Simulation summary

Q: What does PBEsol give for ordered Ge<sub>0.125</sub>Si<sub>0.875</sub> (R-3m)?
A: The cell volume per atom is 20.4 Å3/atom.

Task: estimate the PBEsol result for diindium trioxide (In<sub>2</sub>O<sub>3</sub>) (C2/m).
Answer: cell volume per atom 12.3 Å3/atom
In experiments on In2O3 (R-3c), the volume is 12.61 Å³/atom (diffraction).

Q: What does r2SCAN+D4 give for demicheleite-(Cl) (BiSCl) (Pnma)?
A: The cell volume per atom is 26.0 Å3/atom.
In the lab, BiSCl (Pnma) shows a volume of 25.33 Å³/atom (diffraction).

Task: estimate the PBEsol result for Cs<sub>2</sub>Hg<sub>2</sub>Br<sub>2</sub>I<sub>3</sub>Cl (Pm) (-0.8% uniaxial strain along [001]).
Answer: cell volume per atom 43.0 Å3/atom

Task: estimate the r2SCAN result for CdPd<sub>5</sub>Zn<sub>2</sub> (I4/mmm).
Answer: cell volume per atom 15.1 Å3/atom

Q: What does PBEsol give for Hf<sub>2</sub>Ti<sub>2</sub>Mn<sub>3</sub>Ir (Pmmm) (+0.8% biaxial strain in the (100) plane)?
A: The cell volume per atom is 14.6 Å3/atom.

Task: estimate the r2SCAN+rVV10 result for ordered PbS<sub>0.5</sub>Se<sub>0.5</sub> (R3m).
Answer: cell volume per atom 28.4 Å3/atom

Task: estimate the r2SCAN result for Nb<sub>3</sub>Co<sub>2</sub>RuSi<sub>3</sub> (P3m1).
Answer: cell volume per atom 15.7 Å3/atom

Q: What does HSE06 give for delafossite YCuO<sub>2</sub> (R-3m) (+1% biaxial strain in the (0001) plane)?
A: The cell volume per atom is 15.5 Å3/atom.

Task: estimate the rev-vdW-DF2 result for GeI<sub>3</sub> (R-3).
Answer: cell volume per atom 42.4 Å3/atom

Q: What does HSEsol give for TaAs (I41md)?
A: The cell volume per atom is 16.8 Å3/atom.

Q: What does PET-OMat-S (machine-learned potential) give for Ta<sub>5</sub>WFe<sub>4</sub> (P4/mmm) (at 3 GPa)?
A: The cell volume per atom is 14.8 Å3/atom.